DFT results

Crystal  Symmetry  System  experiment  Theory  Remark  Result
Y2IrZn  P4/mmm  -  -  r2SCAN+rVV10  -  formation energy from the elements -0.65 eV per atom
HfZrIrCo  F$\bar{4}$3m, #216  -  -  MACE-MPA-0 (machine-learned potential)  not the ground state  softest optical mode frequency at q = 0 (negative if unstable) 79.56 1/cm
BaRu$_{2}$AsP  I4mm, #107  -  -  PET-OMAD-S (machine-learned potential)  -  bulk modulus 84 GPa
ZnF$_{2}$  I4/mmm, #139  on the lattice of FeF2  unstrained ZnF2 (P42/mnm): band gap = 7.0 eV  HISS  -  calculated band-gap energy 6.84 eV
urea (CH$_{4}$N$_{2}$O)  P$\bar{4}$2$_{1}$m, #113  at 4 GPa  CH4N2O (P-421m) at ambient pressure: optical gap = 6.18 eV (optical data)  GW (G₀W₀@HSE06)  -  calculated band-gap energy 8.48 eV
Lu$_{3}$O$_{4}$Br  P4/mmm, #123  -  -  DFT-LDA  -  cell volume per atom 15.3 Å^3/atom
SbSe$_{2}$  C2/m, #12  -  -  rev-vdW-DF2  -  cell volume per atom 27.0 Å^3/atom
AgS$_{2}$O$_{5}$  C2/c, #15  -  -  r2SCAN+D3(BJ)  -  cell volume per atom 15.2 Å^3/atom
PdCoSi$_{4}$  R$\bar{3}$m, #166  -  -  DFT (PBEsol)  -  cell volume per atom 14.0 Å^3/atom
Y2ScRu9  R-3m  -  -  v2-sregTM  -  net magnetic moment μ 0.15 Bohr magnetons per atom
Ag2CuInS4  Aem2  -  -  vdW-DF-cx  -  density of states within about 0.4 eV of the Fermi energy 0.637 states/eV per atom
ordered Al$_{0.25}$Ga$_{0.75}$P$_{0.25}$Sb$_{0.625}$As$_{0.125}$  Cm, #8  -  -  MS-B86bl  doubtful: the gap is so narrow that the bands may be crossed or inverted  calculated direct gap E$_{g}$,dir 0.091 eV
Fe2CrMn  Fm-3m  -  -  r2SCAN meta-GGA  doubtful  density of states within about 0.2 eV of the Fermi energy 0.976 states/eV per atom; Fermi velocity averaged over the Fermi surface 2.637 10⁵ m/s; spin polarization near E$_{F}$ 2.02 %; modulus of rigidity (Hill average) 33.76 GPa; polycrystalline Young's modulus (Hill) 90.62 GPa; elastic constant C$_{11}$ 116.1 GPa
RhPd  I4$_{1}$/amd, #141  -  -  TM  -  cell volume per atom 14.2 Å^3/atom
EuPtAl$_{2}$  R3m, #160  -  -  DFT (PBEsol)  -  crystal density 7.737 g cm⁻³; nearest-neighbor distance averaged over all atoms 2.657 angstrom; unit-cell edge length a 4.324 angstrom; lattice constant c 15.95 angstrom; shortest Pt–X distance (X any atom) 2.515 angstrom
CrP$_{2}$  P$\bar{6}$m2, #187  -  -  SevenNet-l3i5 (machine-learned potential)  -  cell volume per atom 13.8 Å^3/atom
CuFeF4  Pbcn  -  -  r2SCAN meta-GGA  -  net magnetic moment μ 0.00 Bohr magnetons per atom
Nb4Co3Ni3Al2  Pm  -  -  DFT (PBEsol)  -  density of states within about 0.4 eV of the Fermi energy 1.177 states/eV per atom
LiAgIn$_{2}$Sn$_{2}$Se$_{8}$  Imm2, #44  -  -  r2SCAN meta-GGA  -  cell volume per atom 25.8 Å^3/atom
Hf$_{2}$Ti$_{2}$In  Pmmm, #47  -1% biaxial strain in the (001) plane  -  r2SCAN meta-GGA  -  distance from Hf to its farthest first-shell neighbor 3.337 angstrom; lattice strain perpendicular to the (001) planes 1.016 %
Ba$_{3}$WO$_{6}$  Fm$\bar{3}$m, #225  -  -  HSE06 hybrid DFT  -  unit-cell edge length a 8.837 angstrom; crystal density 6.658 g cm⁻³; nearest-neighbor distance averaged over all atoms 2.220 angstrom; minimum distance from W to its nearest neighbors 1.917 angstrom; distance from W to its farthest first-shell neighbor 1.917 angstrom
Pd$_{3}$Pt$_{2}$Fe$_{3}$  R$\bar{3}$m, #166  -  -  MACE-MPA-0 (machine-learned potential)  not the ground state  elastic constant C$_{11}$ 267.6 GPa; elastic constant C$_{12}$ 170.9 GPa; elastic constant C$_{13}$ 115.1 GPa; elastic constant C$_{33}$ 282.2 GPa; elastic constant C$_{44}$ 23.51 GPa
ordered Sn$_{0.5}$Ge$_{1.5}$C$_{5}$  R3m, #160  -  -  r2SCAN meta-GGA  -  crystal density 5.559 g cm⁻³; nearest-neighbor distance averaged over all atoms 1.716 angstrom; unit-cell edge length a 2.820 angstrom; lattice constant c 59.41 angstrom; mean bond length between the C site and its 4 nearest neighbours 1.732 angstrom
ordered Hg$_{0.25}$Cd$_{0.75}$Se$_{0.5}$Te$_{0.5}$  R3m, #160  -  -  Stillinger-Weber (force field)  -  softest optical mode frequency at q = 0 (negative if unstable) 34.50 1/cm